Calculated properties

1. InGa2N3 (Cc): r2SCAN+rVV10 lattice thermal conductivity along a at 300 K by the Boltzmann equation in r2SCAN 72.00 W/(m K), lattice thermal conductivity along b at 300 K by the Boltzmann equation in r2SCAN 60.95 W/(m K), lattice thermal conductivity along c at 300 K by the Boltzmann equation in r2SCAN 67.64 W/(m K), free path beyond which half of the heat is carried at 300 K by the Boltzmann equation in r2SCAN 281.4 nm, mean lattice thermal conductivity with one isotope of each element at 300 K by the Boltzmann equation in r2SCAN 70.85 W/(m K), share of the heat-carrying phonons' scattering that is by four-phonon collisions at 300 K by the Boltzmann equation in r2SCAN 4.0 %
2. KAl2GeAs (No. 14): r2SCAN+rVV10 lattice thermal conductivity along a at 300 K by the Boltzmann equation in r2SCAN 2.75 W/(m K), lattice thermal conductivity along b at 300 K by the Boltzmann equation in r2SCAN 6.58 W/(m K), lattice thermal conductivity along c at 300 K by the Boltzmann equation in r2SCAN 7.10 W/(m K), free path beyond which half of the heat is carried at 300 K by the Boltzmann equation in r2SCAN 27.9 nm, mean lattice thermal conductivity with one isotope of each element at 300 K by the Boltzmann equation in r2SCAN 5.57 W/(m K), share of the heat-carrying phonons' scattering that is by four-phonon collisions at 300 K by the Boltzmann equation in r2SCAN 10.2 %
3. AlTaO4 (No. 60): r2SCAN meta-GGA lattice thermal conductivity along a at 300 K by the Boltzmann equation in r2SCAN 14.09 W/(m K), lattice thermal conductivity along b at 300 K by the Boltzmann equation in r2SCAN 6.89 W/(m K), lattice thermal conductivity along c at 300 K by the Boltzmann equation in r2SCAN 12.61 W/(m K), free path beyond which half of the heat is carried at 300 K by the Boltzmann equation in r2SCAN 48.0 nm, mean lattice thermal conductivity with one isotope of each element at 300 K by the Boltzmann equation in r2SCAN 11.24 W/(m K), share of the heat-carrying phonons' scattering that is by four-phonon collisions at 300 K by the Boltzmann equation in r2SCAN 4.6 %; vs expt.: AlTaO4 (C2/m): thermal conductivity = 3.9 W/(m K) (polycrystal, 94.5% dense, 298 K, laser flash with DSC heat capacity)
4. Tl2PdAs4Se6S2 (No. 2): r2SCAN+rVV10 lattice thermal conductivity along a at 300 K by the Boltzmann equation in r2SCAN 0.45 W/(m K), lattice thermal conductivity along b at 300 K by the Boltzmann equation in r2SCAN 0.30 W/(m K), lattice thermal conductivity along c at 300 K by the Boltzmann equation in r2SCAN 0.22 W/(m K), free path beyond which half of the heat is carried at 300 K by the Boltzmann equation in r2SCAN 4.8 nm, mean lattice thermal conductivity with one isotope of each element at 300 K by the Boltzmann equation in r2SCAN 0.33 W/(m K), share of the heat-carrying phonons' scattering that is by four-phonon collisions at 300 K by the Boltzmann equation in r2SCAN 24.7 %
5. ordered ZnSnSb0.5As1.5 (No. 5): r2SCAN+rVV10 lattice thermal conductivity along a at 300 K by the Boltzmann equation in r2SCAN 13.38 W/(m K), lattice thermal conductivity along b at 300 K by the Boltzmann equation in r2SCAN 12.46 W/(m K), lattice thermal conductivity along c at 300 K by the Boltzmann equation in r2SCAN 13.37 W/(m K), free path beyond which half of the heat is carried at 300 K by the Boltzmann equation in r2SCAN 216.8 nm, mean lattice thermal conductivity with one isotope of each element at 300 K by the Boltzmann equation in r2SCAN 13.32 W/(m K), share of the heat-carrying phonons' scattering that is by four-phonon collisions at 300 K by the Boltzmann equation in r2SCAN 10.8 %
6. Ga2Al4O9 (No. 165): r2SCAN meta-GGA lattice thermal conductivity along a at 300 K by the Boltzmann equation in r2SCAN 14.58 W/(m K), lattice thermal conductivity along b at 300 K by the Boltzmann equation in r2SCAN 14.58 W/(m K), lattice thermal conductivity along c at 300 K by the Boltzmann equation in r2SCAN 17.52 W/(m K), free path beyond which half of the heat is carried at 300 K by the Boltzmann equation in r2SCAN 81.3 nm, mean lattice thermal conductivity with one isotope of each element at 300 K by the Boltzmann equation in r2SCAN 15.76 W/(m K), share of the heat-carrying phonons' scattering that is by four-phonon collisions at 300 K by the Boltzmann equation in r2SCAN 3.3 %
7. Cu2CdGeTe2S2 (No. 5): r2SCAN meta-GGA lattice thermal conductivity along a at 300 K by the Boltzmann equation in r2SCAN 3.66 W/(m K), lattice thermal conductivity along b at 300 K by the Boltzmann equation in r2SCAN 3.78 W/(m K), lattice thermal conductivity along c at 300 K by the Boltzmann equation in r2SCAN 3.75 W/(m K), free path beyond which half of the heat is carried at 300 K by the Boltzmann equation in r2SCAN 115.0 nm, mean lattice thermal conductivity with one isotope of each element at 300 K by the Boltzmann equation in r2SCAN 3.70 W/(m K), share of the heat-carrying phonons' scattering that is by four-phonon collisions at 300 K by the Boltzmann equation in r2SCAN 14.1 %
8. Ba7Cd2Zn4Hf4O21 (Cm): r2SCAN meta-GGA lattice thermal conductivity along a at 300 K by the Boltzmann equation in r2SCAN 1.50 W/(m K), lattice thermal conductivity along b at 300 K by the Boltzmann equation in r2SCAN 1.52 W/(m K), lattice thermal conductivity along c at 300 K by the Boltzmann equation in r2SCAN 1.58 W/(m K), free path beyond which half of the heat is carried at 300 K by the Boltzmann equation in r2SCAN 40.0 nm, mean lattice thermal conductivity with one isotope of each element at 300 K by the Boltzmann equation in r2SCAN 1.54 W/(m K), share of the heat-carrying phonons' scattering that is by four-phonon collisions at 300 K by the Boltzmann equation in r2SCAN 11.7 %
9. MnTe (No. 216): r2SCAN+rVV10 (remark: without scattering by spins) lattice thermal conductivity along a at 300 K by the Boltzmann equation in r2SCAN 9.37 W/(m K), lattice thermal conductivity along b at 300 K by the Boltzmann equation in r2SCAN 9.37 W/(m K), lattice thermal conductivity along c at 300 K by the Boltzmann equation in r2SCAN 9.37 W/(m K), mean lattice thermal conductivity with one isotope of each element at 300 K by the Boltzmann equation in r2SCAN 9.61 W/(m K), lattice thermal conductivity in its best direction at 300 K by the Boltzmann equation in r2SCAN 9.37 W/(m K); vs expt.: MnTe (P63/mmc): thermal conductivity = 0.013 W/(cm K) (298 K, stoichiometric)
10. BeSeO4 (No. 152): r2SCAN+rVV10 lattice thermal conductivity along a at 300 K by the Boltzmann equation in r2SCAN 5.15 W/(m K), lattice thermal conductivity along b at 300 K by the Boltzmann equation in r2SCAN 5.15 W/(m K), lattice thermal conductivity along c at 300 K by the Boltzmann equation in r2SCAN 9.70 W/(m K), free path beyond which half of the heat is carried at 300 K by the Boltzmann equation in r2SCAN 52.7 nm, mean lattice thermal conductivity with one isotope of each element at 300 K by the Boltzmann equation in r2SCAN 6.71 W/(m K), share of the heat-carrying phonons' scattering that is by four-phonon collisions at 300 K by the Boltzmann equation in r2SCAN 17.7 %
11. Cu2BeGeTe4 (No. 82): r2SCAN+rVV10 lattice thermal conductivity along a at 300 K by the Boltzmann equation in r2SCAN 12.92 W/(m K), lattice thermal conductivity along b at 300 K by the Boltzmann equation in r2SCAN 12.92 W/(m K), lattice thermal conductivity along c at 300 K by the Boltzmann equation in r2SCAN 11.86 W/(m K), free path beyond which half of the heat is carried at 300 K by the Boltzmann equation in r2SCAN 169.0 nm, mean lattice thermal conductivity with one isotope of each element at 300 K by the Boltzmann equation in r2SCAN 12.96 W/(m K), share of the heat-carrying phonons' scattering that is by four-phonon collisions at 300 K by the Boltzmann equation in r2SCAN 13.7 %
12. AuAlSnTe4 (C2): r2SCAN+rVV10 lattice thermal conductivity along a at 300 K by the Boltzmann equation in r2SCAN 1.30 W/(m K), lattice thermal conductivity along b at 300 K by the Boltzmann equation in r2SCAN 1.92 W/(m K), lattice thermal conductivity along c at 300 K by the Boltzmann equation in r2SCAN 0.56 W/(m K), free path beyond which half of the heat is carried at 300 K by the Boltzmann equation in r2SCAN 20.7 nm, mean lattice thermal conductivity with one isotope of each element at 300 K by the Boltzmann equation in r2SCAN 1.27 W/(m K), share of the heat-carrying phonons' scattering that is by four-phonon collisions at 300 K by the Boltzmann equation in r2SCAN 14.5 %
13. HfGeTe4 (No. 36): r2SCAN+rVV10 lattice thermal conductivity along a at 300 K by the Boltzmann equation in r2SCAN 6.38 W/(m K), lattice thermal conductivity along b at 300 K by the Boltzmann equation in r2SCAN 0.96 W/(m K), lattice thermal conductivity along c at 300 K by the Boltzmann equation in r2SCAN 2.50 W/(m K), free path beyond which half of the heat is carried at 300 K by the Boltzmann equation in r2SCAN 44.6 nm, mean lattice thermal conductivity with one isotope of each element at 300 K by the Boltzmann equation in r2SCAN 3.33 W/(m K), share of the heat-carrying phonons' scattering that is by four-phonon collisions at 300 K by the Boltzmann equation in r2SCAN 4.2 %
14. Cs6TlGaSb4 (No. 2): r2SCAN meta-GGA lattice thermal conductivity along a at 300 K by the Boltzmann equation in r2SCAN 0.16 W/(m K), lattice thermal conductivity along b at 300 K by the Boltzmann equation in r2SCAN 0.21 W/(m K), lattice thermal conductivity along c at 300 K by the Boltzmann equation in r2SCAN 0.15 W/(m K), free path beyond which half of the heat is carried at 300 K by the Boltzmann equation in r2SCAN 9.1 nm, mean lattice thermal conductivity with one isotope of each element at 300 K by the Boltzmann equation in r2SCAN 0.18 W/(m K), share of the heat-carrying phonons' scattering that is by four-phonon collisions at 300 K by the Boltzmann equation in r2SCAN 15.0 %
15. Mg3V2O8 (No. 64): r2SCAN meta-GGA lattice thermal conductivity along a at 300 K by the Boltzmann equation in r2SCAN 9.27 W/(m K), lattice thermal conductivity along b at 300 K by the Boltzmann equation in r2SCAN 8.65 W/(m K), lattice thermal conductivity along c at 300 K by the Boltzmann equation in r2SCAN 10.59 W/(m K), free path beyond which half of the heat is carried at 300 K by the Boltzmann equation in r2SCAN 50.9 nm, mean lattice thermal conductivity with one isotope of each element at 300 K by the Boltzmann equation in r2SCAN 9.55 W/(m K), share of the heat-carrying phonons' scattering that is by four-phonon collisions at 300 K by the Boltzmann equation in r2SCAN 3.4 %
16. HfSnO4 (P-421m): r2SCAN meta-GGA lattice thermal conductivity along a at 300 K by the Boltzmann equation in r2SCAN 18.73 W/(m K), lattice thermal conductivity along b at 300 K by the Boltzmann equation in r2SCAN 18.73 W/(m K), lattice thermal conductivity along c at 300 K by the Boltzmann equation in r2SCAN 25.51 W/(m K), free path beyond which half of the heat is carried at 300 K by the Boltzmann equation in r2SCAN 80.0 nm, mean lattice thermal conductivity with one isotope of each element at 300 K by the Boltzmann equation in r2SCAN 21.33 W/(m K), share of the heat-carrying phonons' scattering that is by four-phonon collisions at 300 K by the Boltzmann equation in r2SCAN 4.1 %
17. CsDySb2Te5 (No. 62): r2SCAN+rVV10 lattice thermal conductivity along a at 300 K by the Boltzmann equation in r2SCAN 0.55 W/(m K), lattice thermal conductivity along b at 300 K by the Boltzmann equation in r2SCAN 1.04 W/(m K), lattice thermal conductivity along c at 300 K by the Boltzmann equation in r2SCAN 0.33 W/(m K), free path beyond which half of the heat is carried at 300 K by the Boltzmann equation in r2SCAN 15.8 nm, mean lattice thermal conductivity with one isotope of each element at 300 K by the Boltzmann equation in r2SCAN 0.64 W/(m K), share of the heat-carrying phonons' scattering that is by four-phonon collisions at 300 K by the Boltzmann equation in r2SCAN 10.0 %
18. Be3SiAs2Te2 (I-42d): r2SCAN+rVV10 lattice thermal conductivity along a at 300 K by the Boltzmann equation in r2SCAN 27.23 W/(m K), lattice thermal conductivity along b at 300 K by the Boltzmann equation in r2SCAN 27.23 W/(m K), lattice thermal conductivity along c at 300 K by the Boltzmann equation in r2SCAN 22.68 W/(m K), free path beyond which half of the heat is carried at 300 K by the Boltzmann equation in r2SCAN 425.6 nm, mean lattice thermal conductivity with one isotope of each element at 300 K by the Boltzmann equation in r2SCAN 29.44 W/(m K), share of the heat-carrying phonons' scattering that is by four-phonon collisions at 300 K by the Boltzmann equation in r2SCAN 4.9 %
19. kesterite Ag2ZnGeS4 (I-4): r2SCAN meta-GGA lattice thermal conductivity along a at 300 K by the Boltzmann equation in r2SCAN 0.74 W/(m K), lattice thermal conductivity along b at 300 K by the Boltzmann equation in r2SCAN 0.74 W/(m K), lattice thermal conductivity along c at 300 K by the Boltzmann equation in r2SCAN 0.63 W/(m K), free path beyond which half of the heat is carried at 300 K by the Boltzmann equation in r2SCAN 6.1 nm, mean lattice thermal conductivity with one isotope of each element at 300 K by the Boltzmann equation in r2SCAN 0.71 W/(m K), share of the heat-carrying phonons' scattering that is by four-phonon collisions at 300 K by the Boltzmann equation in r2SCAN 34.0 %
20. Cs2MgGeTe4 (No. 70): r2SCAN+rVV10 lattice thermal conductivity along a at 300 K by the Boltzmann equation in r2SCAN 0.64 W/(m K), lattice thermal conductivity along b at 300 K by the Boltzmann equation in r2SCAN 0.33 W/(m K), lattice thermal conductivity along c at 300 K by the Boltzmann equation in r2SCAN 0.30 W/(m K), free path beyond which half of the heat is carried at 300 K by the Boltzmann equation in r2SCAN 8.2 nm, mean lattice thermal conductivity with one isotope of each element at 300 K by the Boltzmann equation in r2SCAN 0.43 W/(m K), share of the heat-carrying phonons' scattering that is by four-phonon collisions at 300 K by the Boltzmann equation in r2SCAN 14.8 %
21. MgBeS2 (No. 122): r2SCAN meta-GGA lattice thermal conductivity along a at 300 K by the Boltzmann equation in r2SCAN 25.51 W/(m K), lattice thermal conductivity along b at 300 K by the Boltzmann equation in r2SCAN 25.51 W/(m K), lattice thermal conductivity along c at 300 K by the Boltzmann equation in r2SCAN 21.43 W/(m K), free path beyond which half of the heat is carried at 300 K by the Boltzmann equation in r2SCAN 93.7 nm, mean lattice thermal conductivity with one isotope of each element at 300 K by the Boltzmann equation in r2SCAN 25.02 W/(m K), share of the heat-carrying phonons' scattering that is by four-phonon collisions at 300 K by the Boltzmann equation in r2SCAN 6.0 %
22. ordered RbNaSnSbBr0.5Cl0.5 (No. 164): r2SCAN+rVV10 lattice thermal conductivity along a at 300 K by the Boltzmann equation in r2SCAN 1.35 W/(m K), lattice thermal conductivity along b at 300 K by the Boltzmann equation in r2SCAN 1.35 W/(m K), lattice thermal conductivity along c at 300 K by the Boltzmann equation in r2SCAN 0.84 W/(m K), free path beyond which half of the heat is carried at 300 K by the Boltzmann equation in r2SCAN 11.8 nm, mean lattice thermal conductivity with one isotope of each element at 300 K by the Boltzmann equation in r2SCAN 1.19 W/(m K), share of the heat-carrying phonons' scattering that is by four-phonon collisions at 300 K by the Boltzmann equation in r2SCAN 13.2 %
23. LiMoO2 (No. 216): r2SCAN meta-GGA lattice thermal conductivity along a at 300 K by the Boltzmann equation in r2SCAN 12.35 W/(m K), lattice thermal conductivity along b at 300 K by the Boltzmann equation in r2SCAN 12.35 W/(m K), lattice thermal conductivity along c at 300 K by the Boltzmann equation in r2SCAN 12.35 W/(m K), free path beyond which half of the heat is carried at 300 K by the Boltzmann equation in r2SCAN 66.3 nm, mean lattice thermal conductivity with one isotope of each element at 300 K by the Boltzmann equation in r2SCAN 12.64 W/(m K), share of the heat-carrying phonons' scattering that is by four-phonon collisions at 300 K by the Boltzmann equation in r2SCAN 2.9 %
24. ordered Ga0.25Al0.75As (No. 186): r2SCAN meta-GGA lattice thermal conductivity along a at 300 K by the Boltzmann equation in r2SCAN 41.12 W/(m K), lattice thermal conductivity along b at 300 K by the Boltzmann equation in r2SCAN 41.12 W/(m K), lattice thermal conductivity along c at 300 K by the Boltzmann equation in r2SCAN 42.61 W/(m K), free path beyond which half of the heat is carried at 300 K by the Boltzmann equation in r2SCAN 401.2 nm, mean lattice thermal conductivity with one isotope of each element at 300 K by the Boltzmann equation in r2SCAN 42.28 W/(m K), share of the heat-carrying phonons' scattering that is by four-phonon collisions at 300 K by the Boltzmann equation in r2SCAN 11.0 %
25. ordered W0.75Mo0.25Se2 (No. 187): r2SCAN+rVV10 lattice thermal conductivity along a at 300 K by the Boltzmann equation in r2SCAN 53.89 W/(m K), lattice thermal conductivity along b at 300 K by the Boltzmann equation in r2SCAN 53.89 W/(m K), lattice thermal conductivity along c at 300 K by the Boltzmann equation in r2SCAN 1.40 W/(m K), free path beyond which half of the heat is carried at 300 K by the Boltzmann equation in r2SCAN 140.3 nm, mean lattice thermal conductivity with one isotope of each element at 300 K by the Boltzmann equation in r2SCAN 39.51 W/(m K), share of the heat-carrying phonons' scattering that is by four-phonon collisions at 300 K by the Boltzmann equation in r2SCAN 2.0 %
26. YInO3 (P63cm): r2SCAN meta-GGA lattice thermal conductivity along a at 300 K by the Boltzmann equation in r2SCAN 12.12 W/(m K), lattice thermal conductivity along b at 300 K by the Boltzmann equation in r2SCAN 12.12 W/(m K), lattice thermal conductivity along c at 300 K by the Boltzmann equation in r2SCAN 13.32 W/(m K), free path beyond which half of the heat is carried at 300 K by the Boltzmann equation in r2SCAN 104.9 nm, mean lattice thermal conductivity with one isotope of each element at 300 K by the Boltzmann equation in r2SCAN 12.63 W/(m K), share of the heat-carrying phonons' scattering that is by four-phonon collisions at 300 K by the Boltzmann equation in r2SCAN 3.0 %
27. MgGa2SiN4 (No. 121): r2SCAN meta-GGA lattice thermal conductivity along a at 300 K by the Boltzmann equation in r2SCAN 88.98 W/(m K), lattice thermal conductivity along b at 300 K by the Boltzmann equation in r2SCAN 88.98 W/(m K), lattice thermal conductivity along c at 300 K by the Boltzmann equation in r2SCAN 80.96 W/(m K), free path beyond which half of the heat is carried at 300 K by the Boltzmann equation in r2SCAN 296.9 nm, mean lattice thermal conductivity with one isotope of each element at 300 K by the Boltzmann equation in r2SCAN 92.22 W/(m K), share of the heat-carrying phonons' scattering that is by four-phonon collisions at 300 K by the Boltzmann equation in r2SCAN 2.0 %
28. Cs2InGaTe4 (I-42m): r2SCAN+rVV10 lattice thermal conductivity along a at 300 K by the Boltzmann equation in r2SCAN 0.80 W/(m K), lattice thermal conductivity along b at 300 K by the Boltzmann equation in r2SCAN 0.80 W/(m K), lattice thermal conductivity along c at 300 K by the Boltzmann equation in r2SCAN 2.07 W/(m K), free path beyond which half of the heat is carried at 300 K by the Boltzmann equation in r2SCAN 12.3 nm, mean lattice thermal conductivity with one isotope of each element at 300 K by the Boltzmann equation in r2SCAN 1.23 W/(m K), share of the heat-carrying phonons' scattering that is by four-phonon collisions at 300 K by the Boltzmann equation in r2SCAN 11.1 %
29. Na4SnO4 (No. 2): r2SCAN meta-GGA lattice thermal conductivity along a at 300 K by the Boltzmann equation in r2SCAN 3.19 W/(m K), lattice thermal conductivity along b at 300 K by the Boltzmann equation in r2SCAN 3.20 W/(m K), lattice thermal conductivity along c at 300 K by the Boltzmann equation in r2SCAN 2.96 W/(m K), free path beyond which half of the heat is carried at 300 K by the Boltzmann equation in r2SCAN 21.8 nm, mean lattice thermal conductivity with one isotope of each element at 300 K by the Boltzmann equation in r2SCAN 3.18 W/(m K), share of the heat-carrying phonons' scattering that is by four-phonon collisions at 300 K by the Boltzmann equation in r2SCAN 8.0 %
30. ordered AgBe3Ga0.5Al0.5O5 (No. 164): r2SCAN meta-GGA lattice thermal conductivity along a at 300 K by the Boltzmann equation in r2SCAN 70.34 W/(m K), lattice thermal conductivity along b at 300 K by the Boltzmann equation in r2SCAN 70.34 W/(m K), lattice thermal conductivity along c at 300 K by the Boltzmann equation in r2SCAN 18.00 W/(m K), free path beyond which half of the heat is carried at 300 K by the Boltzmann equation in r2SCAN 36.0 nm, mean lattice thermal conductivity with one isotope of each element at 300 K by the Boltzmann equation in r2SCAN 54.68 W/(m K), share of the heat-carrying phonons' scattering that is by four-phonon collisions at 300 K by the Boltzmann equation in r2SCAN 4.9 %
31. Al10Si2O19 (No. 6): r2SCAN meta-GGA lattice thermal conductivity along a at 300 K by the Boltzmann equation in r2SCAN 8.08 W/(m K), lattice thermal conductivity along b at 300 K by the Boltzmann equation in r2SCAN 35.48 W/(m K), lattice thermal conductivity along c at 300 K by the Boltzmann equation in r2SCAN 7.06 W/(m K), free path beyond which half of the heat is carried at 300 K by the Boltzmann equation in r2SCAN 29.4 nm, mean lattice thermal conductivity with one isotope of each element at 300 K by the Boltzmann equation in r2SCAN 16.91 W/(m K), share of the heat-carrying phonons' scattering that is by four-phonon collisions at 300 K by the Boltzmann equation in r2SCAN 7.4 %